## rutile GeO2
PET-MAD-S 1.6 (machine-learned potential) results
lowest optical phonon frequency at Γ (imaginary shown as negative): 169.9 cm^-1

## VTaTi2Se8 (Cmm2)
DFT (r2SCAN) results
remark: doubtful: it includes the strain energy of another functional's geometry
E_f: -0.9 eV per atom

## Ni7Pd (Pmmm), (001) biaxial strain, ε = -0.75%
SevenNet-0 (machine-learned potential) results
strain energy: 1.351 meV per atom
average of the two in-plane principal stresses (tension taken as positive): -2.533 GPa

## B2 PtHf
DFT-PBEsol results
ρ: 17.34 g/cm^3
⟨dNN⟩: 2.854 angstrom
a-axis length: 3.295 angstrom
mean distance between the hafnium site and the 8 closest atoms: 2.854 angstrom
measured: a = 3.23 Å (diffraction)

## AlLaO3 (Imma)
DFT-PBEsol results
E_f: -3.4 eV per atom
measured: AlLaO3 (perovskite, R-3c): formation enthalpy = -1801.6 kJ/mol (298 K)

## Al5Ag2Co (P-3m1), under uniaxial strain of -0.8% in the [0001] direction
MS2 results
calculated VBM–CBM gap: 0.0 eV

## wolframite-type WZnO4, (001) biaxial strain, ε = +0.5%
DFT-PBE results
strain energy: 0.256 meV per atom
average of the two in-plane principal stresses (tension taken as positive): 0.873 GPa

## ordered GaP0.5As0.5 (Ima2)
DFT (LDA) results
ρ: 4.909 g/cm^3
⟨dNN⟩: 2.360 angstrom
a-axis length: 7.772 angstrom
b lattice parameter: 7.773 angstrom
lattice parameter c: 10.99 angstrom

## VTiBa2S6 (P-3m1), (0001) biaxial strain, ε = +0.75%
optB88-vdW results
remark: doubtful
near-Fermi-level density of states (DOS, window half-width ≈ 0.2 eV): 0.290 states/eV per atom

## ZnPbS2 (P-6m2), at 0.5 gigapascals
DFT-PBEsol results
calculated Eg^dir: 1.020 eV

## TiCd2SiO6 (Fm-3m)
DFT-PBEsol results
V/N: 10 Å3/atom

## ordered AlSe0.5S0.5, 2D slab, at the lattice parameters of Ga2SeS
hybrid DFT (HSE06) results
calculated VBM–CBM gap: 2.8 eV